Computed values

- Pt2SSe3, sheet, on the lattice of Ge2SSe3: HSE03 calculated band gap 1.59 eV
- trigonal ScYN2 (space group No. 156), at a pressure of 3 GPa: GW (G0W0@PBEsol) calculated band gap 2.30 eV
- tetragonal HfPdGe (space group No. 129): DFT-PBEsol calculated band gap 0.00 eV
- trigonal In5GaN6 (space group No. 157): HSEsol calculated band gap 0.91 eV
- orthorhombic In3AlP3As (space group No. 38), at a pressure of 1 GPa: DFT-PBE calculated band gap 0.00 eV
- rhombohedral ZrSi3C2Ge2 (space group No. 160), at a pressure of 4 GPa: DFT-PBEsol calculated band gap 0.00 eV
- rhombohedral Ga2S3 (gallium(III) sulfide) (space group No. 167), in the In2S3 lattice: DFT-HSE06 calculated band gap 0.00 eV [experiment: unstrained Ga2S3 (Cc): band gap 3.4 eV]
- trigonal Ir2AgCuAl12 (space group No. 156), at a pressure of 10 GPa: DFT-PBEsol calculated band gap 0.00 eV
- anatase-type tin dioxide: PBE+D3 calculated band gap 1.53 eV [experiment: SnO2 (rutile, P42/mnm): band gap 3.8 eV (powder, UV-vis-NIR diffuse reflectance)]
- tetragonal Al3PAs2 (space group No. 119): PW91 calculated band gap 1.50 eV
- trigonal TaNbCN (space group No. 156), +0.5% uniaxial deformation along [1-100]: DFT-PBEsol calculated band gap 0.00 eV
- orthorhombic Ga3AlP2Sb2 (space group No. 42): HSE06@PBE calculated band gap 0.81 eV
- Ruddlesden-Popper Ba2SnO4 (space group I4/mmm): GW (G0W0@PBE) calculated band gap 4.31 eV
- rhombohedral LaYAl2O6 (space group No. 155): DFT-PBEsol calculated band gap 4.53 eV
- WMoS4, nanosheet, in-plane uniaxial ε = +1%, ⊥ shortest lattice translation: DFT-PBEsol calculated band gap 1.77 eV
- realgar (arsenic monosulfide), applied [010]–[001] shear of +5.4%: rev-vdW-DF2 calculated band gap 1.31 eV [experiment: unstrained AsS (realgar, P21/c): band gap 2.5 eV]
- hcp Ag (space group P63/mmc), -0.75% biaxial strain in the (11-20) plane: DFT (LDA) calculated band gap 0.00 eV [experiment: unstrained Ag (Fm-3m): band gap 0 eV (a metal, no gap)]
- AlCl3 (space group C2/m), at 2 GPa: GW (G0W0@PBE) calculated band gap 7.58 eV
- orthorhombic SnSi3O8 (space group No. 25): DFT-HSE06 calculated band gap 5.00 eV
- rhombohedral BiSbSe2Te (space group No. 160), biaxially strained by +0.75% in the (0001) plane: DFT-HSE06 calculated band gap 0.66 eV [experiment: unstrained BiSbSe2Te (tetradymite solid solution, R-3m): band gap 0.3 eV (77 K, scanning tunneling spectroscopy)]
- hexagonal Mg3CdS4 (space group No. 187): DFT-PBEsol calculated band gap 1.81 eV
- monoclinic Cu2In2S3Se (space group No. 5), +0.5% uniaxial deformation along [010]: DFT-PBE (remark: doubtful: so small a gap may close between the k-points) calculated band gap 0.05 eV [experiment: CuInSe0.5S1.5 (alloy, I-42d): band gap 1.33 eV (film, 295 K, optical transmission)]
- VCoSi (space group F-43m), +3% biaxial strain in the (001) plane, other dimensions held: GW (G0W0@PBE) calculated band gap 0.71 eV
- orthorhombic ZrTi2VSi4 (space group No. 47), at a pressure of 5 GPa: DFT-PBEsol calculated band gap 0.00 eV